Simulation summary

Q: What does PET-OMAD-S (machine-learned potential) give for ScInAlN$_3$ (space group P3m1) (2 GPa)?
A: The volume is 10.6 Å³/atom.

Task: estimate the r2SCAN result for MgNiTh$_2$N$_4$ (space group Pmm2) (+3% [001]/[100] shear strain) (remark: without LO-TO splitting).
Answer: highest zone-center phonon 602 cm-1

Q: What does PBEsol give for B$_6$As$_5$N (space group P31m)?
A: The mean electronic relative permittivity is 9.743, the mean lattice thermal conductivity at 300 K is 125.0 W/(m K), the lattice thermal conductivity across the c axis at 300 K is 126.5 W/(m K), the lattice thermal conductivity along the c axis at 300 K is 122.1 W/(m K), the mean lattice thermal conductivity at 300 K with a single isotope of each element is 126.8 W/(m K) and the long-wavelength refractive index (mean over directions) is 3.121.

Task: estimate the r2SCAN result for Sc$_2$Co$_3$Ga (space group R-3m) (5 GPa).
Answer: lattice constant a 4.953 Å, lattice constant c 11.39 Å, density 6.928 g/cm³, mean distance to the nearest neighbour 2.508 Å, shortest distance from Ga to its first shell of neighbours 2.376 Å and longest distance from Ga to its first shell of neighbours 2.376 Å

Task: estimate the vdW-DF3-opt2 result for ordered GeSSe$_{0.5}$Te$_{0.5}$ (space group P3m1).
Answer: formation energy -0.17 eV/atom

Q: What does SevenNet-0 (machine-learned potential) give for ordered HgS$_{0.25}$Se$_{0.75}$ (space group Pmmm) (remark: without LO-TO splitting)?
A: The highest zone-center phonon is 170 cm-1.

Q: What does PBEsol+DMFT give for Ni5SbTe2 (space group I4/mmm)?
A: The largest lasting moment of a d shell in the paramagnet is 0.087 μB, the largest instantaneous moment of a d shell is 0.985 μB and the mass enhancement of the quasiparticles is 1.368.

Q: What does DD-r2SCANH give for Mg3NSb (space group Pm-3m) (at 10 GPa)?
A: The calculated smallest direct gap is 1.609 eV.
Measurements on Mg3NSb (Pm-3m) find a smallest direct gap of 1.3 eV (film, 295 K, optical absorption onset).

Q: What does BEEF-vdW give for La2PdCu (space group Fm-3m)?
A: The lowest optical phonon at the zone centre (negative if imaginary) is 59.08 cm⁻¹.

Q: What does MS-PBEl give for LaPd$_2$Al$_3$ (space group P6/mmm)?
A: The density of states within about 0.2 eV of the Fermi level is 0.467 states/eV per atom.

Task: estimate the PBEsol result for Li$_2$CaSiSe$_4$ (space group I-4).
Answer: volume 25.5 Å³/atom

Task: estimate the PBE0 result for ordered AlP$_{0.75}$As$_{0.25}$ (space group Amm2).
Answer: calculated band gap 2.73 eV